B3LYP run on orthorhombic magnesium boride MgB4 (Pnma) finished: lattice constant a = 5.538 Å, lattice constant b = 4.382 Å, lattice constant c = 7.357 Å; vs experimental value: a = 5.464, b = 4.428, c = 7.472 Å (diffraction, on the paper's own axes)
optB88-vdW run on tetragonal NbIr intermetallic (P4/mmm) finished: lattice constant a = 2.874 Å, lattice constant c = 3.894 Å; vs experimental value: a = 2.848, c = 3.863 Å (diffraction)